DFT results

[DFT (r2SCAN)] RbSn2AsBr2 (P-6m2), S substituting for Br, 1 in 8 (remark: doubtful: the moment doesn't fit the electron count, so bands are partly filled on this k-mesh): total spin magnetic moment of the cell = 0.557 Bohr magnetons, largest local spin magnetic moment μ_spin = 0.048 Bohr magnetons
[DFT-PBEsol] scandium vanadium germanide ScVGe4 (F222, #22), (110) facet, 4.3 Å thick film: surface energy σ = 1.14 J m-2
[PBE0@PBE] PbSe, sheet: electron affinity χ = 2.63 eV
[r²SCAN+D3(BJ)] ordered Sn0.5Ge0.5S0.5Se1.5 (Pm, #6): unit-cell parameter a = 6.089 angstrom, cell length b = 3.670 angstrom, unit cell dimension c = 6.364 angstrom, density = 5.375 g cm⁻³, mean nearest-neighbour (NN) spacing = 2.542 angstrom, conventional-cell β = 90.76 deg
[r²SCAN+rVV10] tetragonal WO3 (P4/ncc, #130), (100) facet, 10.5 Å thick film: VBM depth below vacuum = 8.96 eV
[rSCAN] Ga2AlP2As (P3m1, #156), (11-20) facet, 7.8 Å thick film: calculated band gap = 1.46 eV
[DFT (r2SCAN)] ordered Sn0.5Ge1.5SiN4 (Pm, #6), point defect V_N[0] (site 2 of 8), 28-site supercell, all Δμ = 0 relative to the elemental phases (remark: doubtful: it includes the strain energy of another functional's geometry): energy of formation = 2.06 eV
[DFT-PBEsol] lithium chloride LiCl (Immm, #71), point defect Zn_Li, +1.5% (110) epitaxial strain, dopant fraction 1/27: total spin magnetic moment of the cell = 1 Bohr magnetons, largest local spin magnetic moment μ_spin = 0.371 Bohr magnetons
[PBE+D3(BJ)] 1T-NbSe2 (P-3m1): DOS near E_F (about ±0.2 eV) = 0.545 states/eV per atom, ⟨v_F⟩ = 5.167 10⁵ m/s
[PBEsol+D3(BJ)] Sn2SiGe3 (Cm, #8), (010) facet, slab thickness 8.4 Å, H-passivated (remark: doubtful: it includes the strain energy of another functional's geometry): surface energy γ relative to the bulk crystal and gas-phase H2 = 0.552 J m-2
[HSE06@PBE] aluminum nitride AlN, thin film exposing the (10-10) face, ca. 8 Å thick, outermost aluminum exchanged for indium: electron affinity χ = 4.03 eV
[revPBE] YAlO3 perovskite, (100) facet, 8.0 Å thick film: electron affinity χ = 2.55 eV
[DFT-PBE] LiCuTi4S8 (F-43m): B_0 = 79 GPa
[DFT (r2SCAN)] WSiGe (P3_212, #153), (0001) facet, 4.5 Å thick film: calculated band gap = 0.00 eV
[SCAN] ordered In0.2Ga0.8As (Imm2, #44) (remark: doubtful: it includes the strain energy of another functional's geometry): heat of formation = -0.35 eV atom⁻¹
[DFT-PBEsol] yttrium niobium boride YNbB4 (Pmmm, #47), point defect Ta_Nb, sublattice concentration 1/4: ΔE_sub = 0.06 eV
[DFT (r2SCAN)] CuInSeS (Cc, #9): shortest interatomic distance = 2.285 angstrom
[AM05] SrAg2 intermetallic (Imma, #74), (110) facet, 8.2 Å thick film: calculated band gap = 0.00 eV
[DFT-PBEsol] ordered Mg0.25Zn0.75O (P3m1, #156), point defect In_Zn (site 2 of 3), dopant: In, 16.7% (remark: doubtful): total spin magnetic moment of the cell = 0.140 Bohr magnetons, largest local spin magnetic moment μ_spin = 0.035 Bohr magnetons
[DFT-PBEsol] ordered Pt2Ge0.25Si0.75 (P2/m, #10), point defect V_Pt[0] (next to 1 Ge, 6 Pt and 3 Si), 24-site supercell, all Δμ = 0 relative to the elemental phases: energy of formation = 1.69 eV
[DFT (LDA)] cubic BAs, (110) facet, 15.3 Å thick film (remark: doubtful: it includes the strain energy of another functional's geometry): surface energy σ = 1.83 J m-2
[DFT (r2SCAN)] fluorite-type SrCl2 (Fm-3m, #225), point defect S_Cl, sublattice concentration 1/16: unit-cell parameter a = 7.002 angstrom, mean distance between the dopant and its 4 nearest neighbours = 3.049 angstrom, volume change per atom = 0.390 %
[WC] KHg2 intermetallic, thin film exposing the (110) face, with a thickness of about 9 Å: WF = 2.82 eV
[DFT (LDA)] gold iodide AuI (P4_2/ncm, #138), 2D slab, 3-layer-thick film: electron effective mass = 0.62 m_0
[rSCAN] cobalt copper silicide CoCuSi2 (Pmn2_1, #31): DOS near E_F (about ±0.2 eV) = 0.374 states/eV per atom
[DFT-PBE] ordered In0.5Ga0.5As0.5Sb0.5 (P3m1, #156), (11-20) facet, 6.6 Å thick film: electron affinity χ = 4.28 eV
[PET-OMAD-S (machine-learned potential)] AlBAs2 (R3m, #160), (11-20) facet, 5.5 Å thick film: surface energy σ = 0.60 J m-2
[DFT (r2SCAN)] BN (P-6m2, #187), 2D slab, layer count 1: calculated minimum direct band gap = 5.394 eV; vs experiment: BN (hexagonal (layered), P63/mmc): smallest direct gap = 6.42 eV (film, 300 K, photocurrent excitation spectroscopy)
[DFT-PBEsol] CuAl7 (C2/m), In substituting for Al (site 1 of 4), 1 in 21: ΔE_sub = 0.78 eV
[DFT-PBEsol] Si3C (R3m, #160), (11-20) facet, 6.6 Å thick film: surface energy σ = 1.13 J m-2
[DFT-PBE] LiGeNbO5 (Pnma, #62), point defect V_O[0] (site 1 of 4), 32-atom supercell: calculated widest band gap in the vicinity of the Fermi level = 2.771 eV, calculated energy gap between occupied and unoccupied states = 2.771 eV
[PW91] TiNbGa2 (Pmmm), (110) surface, 11.4 Å film: DOS near E_F (about ±0.2 eV) = 0.881 states/eV per atom